Q: What does HISS+SOC give for tetragonal LaRu2GeP (space group I4mm, #107)?
A: The average volume per atom is 17.5 Å³ per atom.

Q: What does optB88-vdW give for tetragonal Ta2Al3 (space group P4/m, #83)?
A: The average volume per atom is 16.4 Å³ per atom.

Q: What does optB88-vdW give for monoclinic TeSe2 (space group C2/m, #12) (+2% [001] uniaxial strain)?
A: The average volume per atom is 28.7 Å³ per atom.

Q: What does DFT-PBEsol give for monoclinic Hg2SiGeSe2 (space group Pc, #7)?
A: The average volume per atom is 23.2 Å³ per atom.

Task: estimate the DFT-r2SCAN result for monoclinic Cu2SiTeS2 (space group Cc, #9).
Answer: average volume per atom 20.0 Å³ per atom

Task: estimate the DFT-PBEsol result for tetragonal ZrRhAu2 (space group P4/mmm, #123).
Answer: average volume per atom 16.8 Å³ per atom

Q: What does r2SCAN+D3(BJ)-ATM give for monoclinic Sr6Te2S3Se (space group C2, #5)?
A: The average volume per atom is 31.0 Å³ per atom.

Task: estimate the DFT-r2SCAN result for TiAu2 (space group I4/mmm) (+1.6% uniaxial strain along [100]).
Answer: average volume per atom 16.9 Å³ per atom
Measurements on unstrained TiAu2 (I4/mmm) find a volume of 16.74 Å³/atom (diffraction).

Task: estimate the PET-MAD-S 1.6 (machine-learned potential) result for orthorhombic Sc2Zr2Si3GeAs4 (space group Fmm2, #42).
Answer: average volume per atom 18.5 Å³ per atom

Q: What does DFT-r2SCAN give for Sc8Zr2ZnHg (space group I4/mmm)?
A: The average volume per atom is 23.1 Å³ per atom.

Q: What does DFT-r2SCAN give for cubic magnesium silver antimonide (MgAgSb) (space group F-43m, #216)?
A: The average volume per atom is 22.9 Å³ per atom.
Experimentally, MgAgSb (I-4c2) has a volume of 22.27 Å³/atom (diffraction).

Task: estimate the DFT-r2SCAN result for CuAgGa2S2Se2 (space group P1).
Answer: average volume per atom 21.6 Å³ per atom

Q: What does DFT-HSE06 give for vanadium aluminum carbide MAX phase (space group P6_3/mmc, #194)?
A: The average volume per atom is 11.6 Å³ per atom.

Task: estimate the r2SCAN-L result for tetragonal Pb4CdS3Se2 (space group I4mm, #107).
Answer: average volume per atom 26.8 Å³ per atom

Q: What does DFT-PBEsol give for TaVGe (space group Imma)?
A: The average volume per atom is 14.7 Å³ per atom.

Task: estimate the r2SCAN+D4 result for orthorhombic Ca2MgO3 (space group Immm, #71) (P = 4.5 GPa).
Answer: average volume per atom 11.9 Å³ per atom

Q: What does BLYP+D3(BJ) give for orthorhombic Ca4SiGeO8 (space group F222, #22)?
A: The average volume per atom is 13.6 Å³ per atom.

Task: estimate the DFT (LDA) result for orthorhombic Si7C (space group Pmm2, #25).
Answer: average volume per atom 16.9 Å³ per atom

Task: estimate the DFT-r2SCAN result for monoclinic Ca2Mg4Te3S3 (space group C2/m, #12).
Answer: average volume per atom 24.4 Å³ per atom

Task: estimate the DFT-r2SCAN result for CsKLi2ZrSe4 (space group P2) (-1% uniaxial strain along [100]).
Answer: average volume per atom 30.9 Å³ per atom

Task: estimate the DFT-r2SCAN result for monoclinic Ca4Pd4ZnHg (space group C2/m, #12).
Answer: average volume per atom 21.9 Å³ per atom

Q: What does HSEsol give for tetragonal WPt3In2 (space group P4/mmm, #123)?
A: The average volume per atom is 16.3 Å³ per atom.

Q: What does HISS+SOC give for tetragonal HfNi2Si2 (space group I4/mmm, #139)?
A: The average volume per atom is 13.2 Å³ per atom.

Q: What does OFR2 give for VWNbRu (space group F-43m)?
A: The average volume per atom is 14.9 Å³ per atom.

Q: What does DFT-PBEsol give for hexagonal gallium monoxide (GaO) (space group P6_3mc, #186)?
A: The average volume per atom is 13.2 Å³ per atom.

Q: What does PET-OMat-S (machine-learned potential) give for tetragonal Li2Be2PAs (space group P4mm, #99)?
A: The average volume per atom is 13.7 Å³ per atom.

Q: What does SevenNet-l3i5 (machine-learned potential) give for tetragonal NiCu (space group I4_1/amd, #141)?
A: The average volume per atom is 11.1 Å³ per atom.

Task: estimate the DFT-PBEsol result for CsNaCdS2 (space group P3m1).
Answer: average volume per atom 27.7 Å³ per atom

Task: estimate the rigid-ion Morse (force field) result for Si3GeO8 (space group P1) (remark: doubtful).
Answer: average volume per atom 18.3 Å³ per atom

Q: What does DFT-HSE06 give for cubic Ba2ScRuO6 (space group Fm-3m, #225) (remark: not the ground state)?
A: The average volume per atom is 13.3 Å³ per atom.

Task: estimate the GFN1-xTB (tight binding) result for α-gallium oxide.
Answer: average volume per atom 10.4 Å³ per atom
When Ga2O3 (C2/m) is measured, the volume is 10.44 Å³/atom (273 K, diffraction).

Task: estimate the DFT-PBEsol result for hexagonal LuCuO2 (space group P6_3/mmc, #194).
Answer: average volume per atom 14.3 Å³ per atom